rock-salt TiN, +2.4% biaxial strain in the (111) plane, other dimensions held by MEAM (force field) → total energy per atom referenced to zero strain 20.72 meV per atom, mean in-plane stress (negative in compression) 13.66 GPa
tetragonal BaMg$_{2}$AgAu (No. 107) by GGA-PBEsol → ΔH$_{f}$ -0.4 eV/atom
orthorhombic BaPtGaSn$_{2}$ (No. 42) by r²SCAN → density of electronic states g(E) within roughly 0.4 eV on either side of the Fermi level 0.346 states/eV per atom
K2YO6Cl (Fm-3m) by r²SCAN → electron band mass 0.62 m0
rhombohedral BaPtF$_{6}$ (No. 166) by r²SCAN → calculated density 6.304 g/cm3, avg. NN distance r$_{NN}$ 2.051 angstrom, unit-cell edge length a 7.489 angstrom, c-axis lattice parameter 7.263 angstrom, mean Pt-site bond distance (CN = 6) 1.943 angstrom
rhombohedral CaMnF$_{6}$ (No. 148), +1% biaxial strain in the (0001) plane by HISS → volume 16 Å³ per atom
rhombohedral Nb$_{2}$GaAl$_{3}$ (No. 166) by PET-MAD-S 1.6 (machine-learned potential) → ΔH$_{f}$ -0.3 eV/atom
orthorhombic HfTiGe$_{4}$ (No. 38), +1.2% biaxial strain in the (001) plane by PET-OMat-S (machine-learned potential) → volume 18 Å³ per atom
tetragonal LiAlSe2 (I-42d) by GGA-PBEsol → lowest ω$_{opt}$(Γ) (< 0 if imaginary) 71.98 cm⁻¹, average electronic part of the relative permittivity 5.107, isotropically averaged refractive index n(λ → ∞) 2.260, n$_{e}$ − n$_{o}$ 0.051
LiNaZnS2 (C2/c) by r²SCAN → mean Li-site bond distance (CN = 6) 2.641 angstrom
face-centered cubic Pd, +0.8% uniaxial strain along [111] by optB88-vdW → volume 15 Å³ per atom; vs experiment: unstrained Pd (Fm-3m): volume = 14.75 Å³/atom (diffraction)
cubic BeO (No. 216), +1% biaxial strain in the (110) plane by r²SCAN → calculated density 2.976 g/cm3, avg. NN distance r$_{NN}$ 1.649 angstrom, distance from oxygen to the closest atom in its first coordination shell 1.649 angstrom, longest center-to-vertex distance in the O coordination polyhedron 1.661 angstrom, ε$_{⊥}$ (normal to the (110) plane) -0.366 %; vs experiment: unstrained BeO (wurtzite, P63mc): density = 3.03 g/cm³
orthorhombic CsIn$_{2}$ (No. 74) by r²SCAN → density of electronic states g(E) within roughly 0.2 eV on either side of the Fermi level 0.766 states/eV per atom
monoclinic Ba$_{2}$LaZrO$_{6}$ (No. 12), at 4 GPa by r²SCAN → lowest ω$_{opt}$(Γ) (< 0 if imaginary) 67.89 cm⁻¹
In2GaAl2N5 (Imm2) by PET-MAD-S 1.6+D3(BJ) (machine-learned potential) → lowest ω$_{opt}$(Γ) (< 0 if imaginary) 94.81 cm⁻¹, directionally averaged lattice thermal conductivity κ$_{L}$ at room temperature 85.83 W/(m K), κ$_{l}$,avg (300 K, no isotope scattering) 88.05 W/(m K)
trigonal BaTa$_{2}$F$_{6}$ (No. 162) by SevenNet-l3i5 (machine-learned potential) → second-order elastic constant C$_{44}$ 21.62 GPa, Poisson's ratio from the Hill-averaged bulk and shear moduli 0.371, longitudinal wave speed c$_{L}$ in a polycrystal 4.271 km s⁻¹, v$_{t}$ (polycrystal) 1.933 km s⁻¹, elastic Debye temperature θ$_{D}$ 256.5 K
monoclinic Y$_{5}$Pb$_{2}$O$_{12}$ (No. 12) by r²SCAN → volume 14 Å³ per atom
Fe3PbGe2 (P-6m2), on the lattice of Fe3Sn2Pb by r²SCAN+rVV10 → density of electronic states g(E) within roughly 0.2 eV on either side of the Fermi level 0.598 states/eV per atom, degree of spin polarisation around E$_{F}$ -21.29 %, highest spin moment of any atom 2.881 μ_B
rhombohedral Ca$_{2}$Co$_{3}$Au (No. 166), +2% biaxial strain in the (10-10) plane by r²SCAN (remark: without LO-TO splitting) → highest optical phonon frequency at Γ 235 cm⁻¹
tetragonal ZrTaN (No. 129) by HSE → theoretical bandgap 0.0 eV
monoclinic Zn3STeSe (Cc) by PET-OMAD-S (machine-learned potential) → v$_{t}$ (polycrystal) 2.310 km s⁻¹, elastic Debye temperature θ$_{D}$ 270.3 K
rhombohedral CsHSe (No. 160) by r²SCANh → theoretical bandgap 3.8 eV
tetragonal VAgGa$_{2}$ (No. 123) by GGA-PBEsol → volume 15 Å³ per atom
BaCaTe2 (P4/mmm) by GGA-PBEsol → volume 37 Å³ per atom